DFT results

When Fe₁₆Al₄Ge₃O₃₂ (#1) is calculated with DFT-r2SCAN, the formation energy is -1.90 eV per atom.
We ran r2SCAN+rVV10 on the (111) As₄Te₄ surface (#14) and found that its surface energy is 0.18 J/m².
When CaCoCrVSe₆ (#8) is calculated with DFT-r2SCAN, the formation energy is -0.95 eV per atom.
When ScNiPt₂ (#123) is calculated with DFT-r2SCAN, the bulk modulus is 198 GPa.
When Fe₃GaO₆ (#33) is calculated with DFT-HSE06, the volume is 10.5 Å³ per atom.
When W₆Mn₂₃ (#225) (no spin) is calculated with DFT-r2SCAN, the volume is 11.7 Å³ per atom.
When MoSi (#221) is calculated with DFT-r2SCAN, the density is 7.41 g/cm³, the energy above competing phases is 392 meV/atom, the cohesive energy is 5.19 eV/atom and the states at Fermi level is 1.15 per eV per atom.
We ran rev-vdW-DF2 on NbMoO₃BrF₄ (#2) and found that its volume is 18.0 Å³ per atom.
In the lab, AlPO4 (phase not stated) shows an optical gap of 8.1 eV. We ran DD-r2SCANH on AlPO₄ (aluminium orthophosphate) (#217) and found that its calculated band gap is 11.19 eV.
We ran DFT-PBEsol on V4BeC4 (I4/m) and found that its density is 5.12 g/cm³, its energy above competing phases is 192 meV/atom and its states at Fermi level is 0.44 per eV per atom.
When MnCO3 (R-3c) is measured, the volume is 10.28 Å³/atom (diffraction). When rhodochrosite (MnCO3) (R-3c) is calculated with r2SCAN+U, the volume is 10.3 Å³ per atom.
We ran DFT-r2SCAN on FeAl3 (P4/mmm) and found that its magnetic moment is 0.00 μB per atom.